Calculated properties

Compound & Symmetry & Case & expt. & Theory & Remark & Result \\
\hline
D022 VAl3 & I4/mmm & (100) surface, 7.5 Å film & - & WC & doubtful: it includes the strain energy of another functional's geometry & surface energy 2.1 J/m² \\
tetragonal WGeSi & I4mm & neutral antisite Ge on the W sublattice ($\mathrm{Ge_{W}}$), 27-atom cell & - & DFT (PBEsol) & - & density of states within about 0.4 eV of the Fermi level 0.247 states/eV per atom \\
ε-Fe$_{3}$N & - & neutral C interstitial ($\mathrm{C_{i}}$), 24-atom cell & - & LAK & - & density of states within about 0.4 eV of the Fermi level 0.671 states/eV per atom; spin polarisation near the Fermi level -17.20 %; net spin moment of the cell 43.35 μB; largest spin moment on one atom 2.695 μB \\
CaC2-type SrC$_{2}$ & - & (110) surface, 14.6 Å film & - & PET-MAD-S 1.6 (machine-learned potential) & - & surface energy 0.4 J/m² \\
tetragonal CoCuAl$_{2}$ & P4/mmm & (110) surface, 4.0 Å film & - & r2SCAN meta-GGA & doubtful: it includes the strain energy of another functional's geometry & surface energy 1.7 J/m² \\
rhombohedral ordered InP$_{0.8}$As$_{0.2}$ & R3m & - & - & DFT (PBE) & - & shear modulus (Hill average) 29.59 GPa; Young's modulus (Hill average) 75.66 GPa; elastic constant C11 102.3 GPa; elastic constant C12 37.01 GPa \\
orthorhombic Ta$_{2}$O$_{5}$ & Cmmm & (110) surface, 7.3 Å film & bulk Ta2O5 (Amm2): band gap = 4.0 eV (powder, diffuse reflectance) & HSE06@PBE & - & calculated smallest direct gap 5.415 eV \\
ε-Ag$_{3}$Sn & Pmmn & (100) surface, 7.2 Å film & - & DFT-LDA & - & density of states within about 0.2 eV of the Fermi level 0.281 states/eV per atom \\
hexagonal ordered Ta$_{0.5}$Nb$_{0.5}$C & P$\bar{6}$m2 & - & - & r2SCAN meta-GGA & - & lattice constant a 3.698 Å; lattice constant c 4.428 Å \\
monoclinic Ti$_{2}$MoWGe$_{4}$Si$_{4}$ & C2 & - & - & r2SCAN meta-GGA & - & density of states within about 0.4 eV of the Fermi level 0.345 states/eV per atom; energy of mixing from TiMoGe2Si2 and TiWGe2Si2 in the C2 structure -0.189 meV/atom \\
Sb2Se3 & Pnma & Ti substituting for Sb (6-fold site), 12.5% Ti & - & PBE+D3(BJ) & - & net spin moment of the cell 0.999 μB; largest spin moment on one atom 0.708 μB \\
monoclinic BaSrPd$_{4}$As$_{4}$ & C2/m & Sb on the As site ($\mathrm{Sb_{As}}$) (site 1 of 2), 1 in 12 & - & DFT (PBE) & - & substitution energy 0.0 eV \\
trigonal WMoS$_{2}$Te$_{2}$ & P3m1 & Bi on the W site ($\mathrm{Bi_{W}}$), 1 in 4 & - & rev-vdW-DF2 & - & lattice constant a 3.414 Å; mean distance from the doped site to its 6 nearest neighbours 2.881 Å; change in volume per atom 4.175 % \\
MnHgSeTe & P3m1 & (11-20) surface, 4.4 Å film & - & HSE06 hybrid DFT & not the ground state; doubtful: this k-mesh is coarse for a metal & ionization potential 5.7 eV \\
monoclinic HfTa$_{2}$Nb$_{3}$N$_{6}$ & Pm & neutral N-site vacancy ($\mathrm{V_{N}}$) (next to 3 Nb and 3 Ta), 24-atom cell & - & DFT (PBEsol) & - & mean outward shift of the defect site's first shell of neighbours 0.001 Å; largest shift of a host atom 0.052 Å \\
tetragonal HfZrGeTiO$_{8}$ & I$\bar{4}$ & Nb on the Hf site ($\mathrm{Nb_{Hf}}$), 1 in 4 & - & DFT (PBEsol) & - & calculated widest gap near the Fermi level 2.966 eV; calculated gap between filled and empty levels 0.150 eV \\
triclinic Na$_{7}$Al$_{3}$O$_{8}$ & P$\bar{1}$ & - & - & PBE0+D3(BJ) & - & calculated widest gap near the Fermi level 5.252 eV; calculated gap between filled and empty levels 5.252 eV \\
InGa2N3 & Cmc21 & (100) surface, 9.9 Å film & - & PBE+D3(BJ) & doubtful: it includes the strain energy of another functional's geometry & surface energy 1.9 J/m² \\
orthorhombic NbW$_{2}$MoSe$_{8}$ & Imm2 & - & - & PBE+D3(BJ) & - & energy of formation -0.7 eV per atom \\
InGaNSb & P3m1 & (11-20) surface, 5.8 Å film & - & DFT (PBE) & - & electron affinity 4.5 eV \\
monoclinic AgGaSeTe & Cc & (010) surface, 12.9 Å film & - & DFT (PBEsol) & - & surface energy 0.3 J/m² \\
trigonal TaWS$_{2}$Se$_{2}$ & P3m1 & I on the Se site ($\mathrm{I_{Se}}$) (next to 3 W), 1 in 8 & - & r2SCAN meta-GGA & doubtful: the cells may differ in a second way, such as a distortion that only some of them made, so their differences needn't come from the stated change & density of states within about 0.4 eV of the Fermi level 0.355 states/eV per atom \\
triclinic InGa$_{4}$Al$_{2}$Sb$_{7}$ & P1 & Ge on the Al site ($\mathrm{Ge_{Al}}$) (site 2 of 2), 1 in 4 & - & SCAN & - & calculated gap between filled and empty levels 0.000 eV \\
orthorhombic TaTiSi$_{4}$ & F222 & (110) surface, 8.3 Å film & - & DFT (PBEsol) & - & surface energy 2.7 J/m² \\
InBiPBr & - & S on the Br site ($\mathrm{S_{Br}}$) in a sheet, under +2% of biaxial strain in its plane, 25% S & - & revTPSS & doubtful & work function 5.2 eV \\
PtSeTe & P3m1 & (11-20) surface, 9.8 Å film & - & WC & - & work function 5.0 eV \\
rhombohedral ordered Sn$_{0.2}$Si$_{0.3}$Ge$_{0.5}$ & R3m & Ga on the Sn site ($\mathrm{Ga_{Sn}}$) (site 2 of 2), 16.7% Ga & - & rev-vdW-DF2 & - & calculated gap between filled and empty levels 0.000 eV \\
monoclinic In$_{3}$Se$_{2}$S & Cm & - & - & PBE+D3(BJ) & - & energy of formation -0.5 eV per atom \\
trigonal Ca$_{2}$SbCl & P3m1 & - & - & PBE+D3 & - & mean electron mass 0.35 electron masses \\
NaSnBi2 & P4/mmm & - & - & MACE-MPA-0 (machine-learned potential) & - & volume 30 Å³ per atom \\
Pt2S2SeTe & Cm & (010) surface, 3.8 Å film & - & DFT-LDA & - & surface energy 0.8 J/m² \\
orthorhombic MoReS$_{4}$ & Pmma & - & - & SevenNet-l3i5 (machine-learned potential) & doubtful: it includes the strain energy of another functional's geometry & energy of formation -0.6 eV per atom \\